Computed values

| Crystal | Space group | Case | Theory | Calculated band gap [eV] | experiment |
|---|---|---|---|---|---|
| MoOsSi | Pnma, no. 62 | treated as non-magnetic | DFT (r2SCAN) | 0.00 | - |
| Fr3AuSn4 | Pmmn, no. 59 | - | DFT (r2SCAN) | 0.94 | - |
| LiFeSe4O10 | Pnc2, no. 30 | - | r2SCAN+U | 2.09 | - |
| MgVMoO4 | Imma, no. 74 | - | r2SCAN+U | 1.24 | - |
| Li5BiI4 | P21/m | - | hybrid DFT (HSE06) | 1.02 | - |
| Na2MnGe2Se6 | I4/mcm, no. 140 | - | hybrid DFT (HSE06) | 2.34 | optical gap 1.93 eV (an indirect gap, at an unstated temperature, by UV-vis-NIR spectroscopy) |
| Gd2BeSi2 | P4/mbm, no. 127 | - | DFT (r2SCAN) | 0.00 | - |
| monoclinic barium carbonate | - | - | DFT (r2SCAN) | 5.01 | - |
| KP3O8 | P-3, no. 147 | - | GW (G0W0 from r2SCAN) | 9.11 | - |
| LiEuBi | Pnma, no. 62 | - | DFT (r2SCAN) | 0.00 | - |
| CsNaCaSiO4 | I-4, no. 82 | - | DFT (r2SCAN) | 4.16 | - |
| V2Zn4O | R-3m, no. 166 | - | hybrid DFT (HSE06) | 0.00 | - |
| HeCs2SiF6 | Fm-3m | - | r2SCAN0 | 11.33 | - |
| elpasolite Cs2KVF6 | - | - | r2SCAN+U | 1.86 | - |
| defect chalcopyrite cadmium thiogallate | - | - | an optimally tuned hybrid with spin-orbit coupling | 3.94 | band gap 3.44 eV (298 K, direct; nature of gap disputed, absorption) |
| Lu2ZrO3F4 | Aem2, no. 39 | - | DFT (r2SCAN) | 4.64 | - |
| Tl4HgSeS2 | Cc, no. 9 | - | hybrid DFT (HSE06) | 0.98 | - |
| KCuMnF6 | I4/mmm, no. 139 | - | r2SCAN+U | 0.00 | - |
| CuTiSnS4 | Imma, no. 74 | - | DFT (r2SCAN) | 0.00 | - |
| CaFe4B4 | P4_2/n, no. 86 | - | DFT (r2SCAN) | 0.00 | - |
| Ba2MgBiSb | Cmc2_1, no. 36 | - | hybrid DFT (HSE06) | 1.08 | - |
| PdOsCl6 | R3, no. 146 | - | DFT (r2SCAN) | 0.08 | - |
| defect chalcopyrite zinc indium telluride | - | - | hybrid DFT (HSE06) | 1.61 | band gap 1.4 eV (roughly, a direct gap, at an unstated temperature, by optical absorption) |
| MnCrSe2 | C2/m, no. 12 | - | hybrid DFT (HSE06) | 1.51 | - |
| PbBiO2F | P2_1/m, no. 11 | - | DFT (r2SCAN) | 2.71 | - |
| lead fluoroberyllate | P2_1, no. 4 | - | HSE06 with spin-orbit coupling | 6.35 | - |
| tellurium dioxide | P2_1/c, no. 14 | - | hybrid DFT (HSE06) | 4.12 | TeO2 (α, P41212): optical gap 3.75 eV |
| CsKZnTe2 | I4mm, no. 107 | - | hybrid DFT (HSE06) | 2.54 | - |
| CuTa3O8 | Amm2 | no spin | DFT-PBE | 0.98 | - |
| ZrCl3 | Pmmn | - | PBE0 | 2.11 | - |
| Lu2B4O8(C2O4) | P-1, no. 2 | - | DD-r2SCANH with spin-orbit coupling | 7.11 | - |
| CuTaSe2 | P63mc | - | hybrid DFT (HSE06) | 0.28 | - |